First-principles data

Bi2AuLiSe4 [P2/m, monoclinic], constrained to the LiAgBi2Se4 lattice by BEEF-vdW => calculated band-gap energy 0.0 eV
PbTe [P6_3/mmc, hexagonal] by SCAN => volume per atom 35 Å3/atom; vs experiment: PbTe (Fm-3m): volume = 29.18 Å³/atom (diffraction)